DFT results

Within r2SCAN, KTa3InSb4 (P6/mmm) is found to have a magnetic moment of 0.00 μB/atom.
Within r²SCAN+rVV10, CoAsS (P213) is found to have a calculated band gap of 1.14 eV. Experimentally, CoAsS (cobaltite, Pca21) has a band gap of 0.6 eV (298 K).
Within r2SCAN, Pt$_{7}$IrTi$_{8}$Ge$_{8}$ (#6) is found to have an elongation of the equilibrium shape of 1.07, a flatness of the equilibrium shape of 1.07, a share of the equilibrium shape on its main form of face of 27 %, a mean surface energy of the equilibrium shape of 1.66 J/m², a formation energy of a 5 nm particle of -0.627 eV per atom and a sphericity of the equilibrium shape of 0.94.
Within r2SCAN, In$_{2}$AgNbZr$_{4}$ (#140) is found to have a formation energy of -0.20 eV/atom.
The (001) surface of CeNi3 (Pmma) (no spin) was studied in r²SCAN+rVV10, where its work function equals 3.60 eV.
the NiSrO$_{2}$(010) surface (#15) (spin-unpolarized) was studied in r2SCAN, where its surface energy equals 0.77 J/m2.
the NbSnO$_{3}$F(110) surface (#33) was studied in r2SCAN, where its surface energy equals 0.58 J/m2.
BeSi$_{4}$O$_{9}$ (#5) was studied in HSE06, where its formation energy equals -2.90 eV/atom.
Within RPA, on RPBE's structures, the CdPt(101) surface (#123) (sites: 1) is found to have an adsorption energy of H in the RPA of -0.49 eV, an adsorption energy of S in the RPA of -1.15 eV and an adsorption energy of H less that of S in the RPA of 0.66 eV.
the Mo$_{7}$Nb(201) surface (#123) was studied in r2SCAN, where its surface energy equals 3.22 J/m2.
Within r²SCAN+rVV10, indium(III) selenide (#70) is found to have a bulk modulus of 43 GPa. Experiment gives In2Se3 (beta' (monoclinic, layered), C2/m) a bulk modulus of 41.7 GPa (powder, synchrotron XRD in diamond anvil cell).
Within r2SCAN, ZrLuBa$_{2}$HO$_{5}$ (#8) is found to have a volume of 15.4 Å³/atom.
ReAgBa$_{2}$O$_{6}$ (#87) was studied in HSE06, where its calculated band gap equals 2.51 eV.
L12 yttrium trialuminide (#221) was studied in r2SCAN, where its mean energy of a set of vacancies equals 1.30 eV.
Within r²SCAN+rVV10, PbW$_{5}$Ta$_{11}$ (#129) is found to have a density of 17.03 g/cm³, an energy above competing phases of 48 meV/atom, a cohesive energy of 8.07 eV/atom and a states at Fermi level of 0.89 per eV per atom.
Pb$_{4}$Al$_{2}$AgZr$_{8}$N$_{4}$ (#6) was studied in r2SCAN, where its density equals 8.04 g/cm³, its energy above competing phases equals 101 meV/atom, its cohesive energy equals 5.45 eV/atom and its states at Fermi level equals 0.30 per eV per atom.
Within r²SCAN+rVV10, CuAsTe (Pnma) is found to have a bulk modulus of 63 GPa.
VGaO$_{2}$ (#166) was studied in r2SCAN, where its volume equals 11.2 Å³/atom.
Within r2SCAN, Co$_{5}$Fe$_{4}$Ge$_{2}$ (#115) is found to have a formation energy of -0.15 eV/atom.
MoLaO$_{3}$ (#62) was studied in r²SCAN+U, where its formation energy equals -2.96 eV/atom.
Within r2SCAN, the Ni$_{16}$Nb$_{6}$Ge$_{3}$As$_{4}$(20$\bar{2}$5) surface (#166) (spin-unpolarized) is found to have a surface energy of 1.89 J/m2.
IrCr$_{3}$Cu$_{2}$Se$_{8}$ (#212) was studied in HSE06, where its calculated band gap equals 0.00 eV.
Within the study of doping limits (r²SCAN, against HSE06's band edges), MgSr$_{4}$Te$_{5}$ (#79) is found to have a p-type doping limit above the valence-band top of 0.11 eV, a n-type doping limit below the conduction-band bottom of 0.29 eV and a higher doping limit of 0.29 eV.
The (001) surface of ScTi2N3 (I4/mmm) was studied in r2SCAN, where its surface energy equals 1.40 J/m2.
Zr$_{7}$LaKO$_{16}$ (#146) was studied in r2SCAN, where its formation energy equals -3.65 eV/atom.
Within r2SCAN, the TaKTeO$_{6}$(301) surface (#74) (remark: may be polar) is found to have a surface energy of 1.17 J/m2.
CuNa$_{2}$Rb$_{3}$Sb$_{2}$ (#166) was studied in HSE06, where its calculated band gap equals 1.46 eV.
Within r²SCAN+U, nickel nitrate (#88) is found to have a largest atomic moment of 1.69 μB, a magnetisation of 0.00 T and a lead of parallel spins over the best other order of -5 meV per magnetic atom.
Within r2SCAN, α-sodium ferrite is found to have a magnetic moment of 0.00 μB/atom. Measurements on it find a saturation moment per atom of 1.25 μB (in a saturating field, pulsed-field magnetization to 25 T).
Within HSEsol, GaMg$_{8}$Te$_{6}$Se$_{3}$ (#1) is found to have a calculated band gap with spin-orbit coupling of 0.94 eV, a density of 3.86 g/cm³ and an energy above competing phases of 79 meV/atom.
Within r2SCAN, Ga$_{3}$Mo$_{2}$ (#83) is found to have a density of 8.79 g/cm³, an energy above competing phases of 155 meV/atom, a cohesive energy of 3.99 eV/atom and a states at Fermi level of 0.53 per eV per atom.
PbY2O5 (Pnma) was studied in r2SCAN, where its calculated band gap equals 2.08 eV.